Task: estimate the HSE result for the (110) surface plane of monoclinic Ba2Sn3O8 in C2/m (17.1 Å film).
Answer: average nearest-neighbor distance 2.117 Å, geometric slab thickness excluding atomic radii 15.14 Å and minimum interatomic distance 1.929 Å

Task: estimate the r²SCAN result for Fe12Co3Ni in Pm-3m.
Answer: calculated band gap 0.00 eV

Q: What does r²SCAN+rVV10 give for the (10-11) surface plane of trigonal CdCo2F6 in P-31m (13.2 Å film)?
A: The valence band maximum below the vacuum level is 5.90 eV.

Q: What does GGA-PBEsol give for orthorhombic WO2 in Pbcn?
A: The V/N is 10.9 Å^3/atom.
As measured, WO2 (P21/c) has a volume of 11.09 Å³/atom (diffraction).

Task: estimate the GGA-PBEsol result for RaAs2O6 in P-31m.
Answer: C13 54.83 GPa, C33 160.3 GPa, C44 40.36 GPa, Poisson's ratio (Hill) 0.292, polycrystalline longitudinal elastic wave velocity v_l 5.438 km/s and polycrystalline transverse sound velocity 2.947 km/s

Q: What does r²SCAN+D3(BJ) give for an ultrathin sheet of orthorhombic ScInS3 in Cmc2_1 (1 layer)?
A: The electron affinity is 4.48 eV.

Q: What does r²SCAN+D3(BJ)-ATM give for nitrogen at the oxygen position in trigonal Zr2O in P-3m1 (1 in 9)?
A: The mean density of states in a window of roughly ±0.4 eV centred on E_F is 0.338 states/eV per atom.

Task: estimate the PBEsol+D3(BJ) result for a (010)-oriented film of Mg3Ga2Al (about 7 Å thick ({001} on the underlying tetragonal axes), with Ag for the outermost Mg).
Answer: workfunction 4.39 eV

Q: What does GGA-PBEsol give for the (10-10) surface of CsKNa2Te2 in P-3m1 (13.9 Å film)?
A: The surface energy γ is 0.49 J m-2.

Task: estimate the HSE03 result for selenium at the sulfur position (next to 1 Sb) in a sheet of SbS2 (1 in 20) (remark: doubtful: the cells may differ in a second way, such as a distortion that only some of them made, so their differences needn't come from the stated change).
Answer: valence band maximum below the vacuum level 5.24 eV

Task: estimate the BLYP result for the (100) surface plane of orthorhombic Hf2Ga2Al in Fdd2 (7.0 Å film).
Answer: mean density of states in a window of roughly ±0.2 eV centred on E_F 0.703 states/eV per atom

Q: What does r²SCAN give for a neutral thallium monovacancy in monoclinic Tl2Hg3Se4 in C2/c (36-atom cell, from the pure elements)?
A: The formation energy E_f is 1.81 eV.

Task: estimate the HSE12+SOC result for the (11-20) surface plane of trigonal Na2ThF6 in P-31m (11.3 Å film) (remark: doubtful: it includes the strain energy of another functional's geometry).
Answer: surface energy γ 0.45 J m-2

Task: estimate the GGA-PBEsol result for tetragonal Sn2Si3C2Ge3 in I-4m2.
Answer: cell parameter a 3.747 Å, unit-cell edge length c 26.45 Å, ρ 5.040 g/cm3, average nearest-neighbor distance 2.230 Å and minimum interatomic distance 2.042 Å

Task: estimate the OFR2 result for manganese at the niobium position in monoclinic NbAs2 in C2/m (1 in 16) (remark: doubtful: it includes the strain energy of another functional's geometry).
Answer: substitution energy E_sub 2.02 eV

Task: estimate the PET-MAD-S 1.6 (machine-learned potential) result for In substituting for Cd in SnCdSe2 in P4/mmm (1 in 8).
Answer: substitution energy E_sub 0.08 eV